VP₂O₇ [P2₁]; r2SCAN+U; atomic volume 12.6 Å^3/atom [experiment: volume = 12.38 Å³/atom (diffraction)]
CaAl9ZrO15(BO3) [P63/m], temperature: 300; DFT-HSE06; average isotopically pure lattice thermal conductivity at 300 K (BTE, HSE06) 6.36 W/(m·K); HSE06-BTE ratio of four-phonon to total scattering for heat-conducting modes at T = 300 K 4.0 %; Λ at κ_cum/κ_L = 0.5 (HSE06 phonon BTE, 300 K) 28.7 nm
(112)-oriented NiRhB surface [Pnma], without spin polarization; DFT-r2SCAN; E_surf 2.15 J m-2
Ca3BN3 [P4/mmm]; DFT-r2SCAN; atomic volume 14.6 Å^3/atom [experiment: volume = 14.78 Å³/atom (diffraction)]
Li2SrSiO4 [P3121], temperature: 900, bands: hse06, doping: 19; r2SCAN's bands fitted to HSE06's (with spin-orbit coupling); band gap (+) or band overlap (−) of the band structure used, in HSE06 with SOC 6.47 eV
double perovskite strontium nickel molybdate [I4/m]; r2SCAN+U; site magnetic moment (max.) 1.70 μB; magnetization 0.00 T; energy gain of the FM state over the most stable alternative spin configuration -17 meV per magnetic atom [experiment: ordered moment = 1.88 μB (for Ni, 20 K, neutron powder diffraction)]
Si₂Te [Cmcm]; DFT-HSE06; total magnetic moment per atom 0.00 μB/atom
MoIr3 [P63/mmc]; DFT-r2SCAN; crystallographic density D_x 19.43 g/cm3; signed distance to the hull of all other phases (positive above) -68 meV per atom; cohesive energy (E_coh) 7.09 eV per atom; total density of states (TDOS) at E_F 0.53 per eV per atom
Na₂HgGeTe₄ [I-4]; HSEsol; total magnetic moment per atom 0.00 μB/atom
MnPd4Au3 [I4/mmm]; DFT-r2SCAN; E_f -0.25 eV per atom
(11-23)-oriented Zr₂Fe₃Ge surface [P6₃/mmc]; DFT-r2SCAN; E_surf 2.27 J m-2
CaNbO₄ [P-1]; DFT-HSE06; E_f -2.72 eV per atom